Simulation summary

NbTa$_3$C$_2$ (C2/m, No. 12) by rev-vdW-DF2 -> volume per atom 14 Å³ per atom
BaPd$_2$Sb$_2$ (C2/m, No. 12), at 3 GPa by r2SCAN -> volume per atom 24 Å³ per atom
Mg6STeSe4 (C2/m) by r2SCAN -> volume per atom 21 Å³ per atom
Ru$_3$Cu$_4$ (R3m, No. 160) by PBEsol -> volume per atom 12 Å³ per atom
HfSi$_5$N$_8$ (I$\bar{4}$, No. 82) by GFN1-xTB (tight binding) -> volume per atom 11 Å³ per atom
ScHf$_2$VC$_4$ (P2/m, No. 10), -4.5% biaxial strain in the (010) plane by r2SCAN -> volume per atom 11 Å³ per atom
Zr$_3$SSe$_3$Te$_2$ (P3m1, No. 156) by rev-vdW-DF2 -> volume per atom 27 Å³ per atom
BaCaTaNbO6 (F-43m) by optB88-vdW -> volume per atom 14 Å³ per atom
Pt$_2$FeNi (Imm2, No. 44) by PBEsol -> volume per atom 13 Å³ per atom
ZrSnPtSe$_6$ (P3m1, No. 156), +3% biaxial strain in the (0001) plane by HSE06+D3 -> volume per atom 25 Å³ per atom
MgZnSn$_2$As$_4$ (Ama2, No. 40) by r2SCAN -> volume per atom 27 Å³ per atom
calcium nickel nitride (CaNiN) (P4/mmm, No. 123) by r2SCAN -> volume per atom 15 Å³ per atom; vs lab value: CaNiN (P42/mmc): volume 14.98 Å³/atom (diffraction)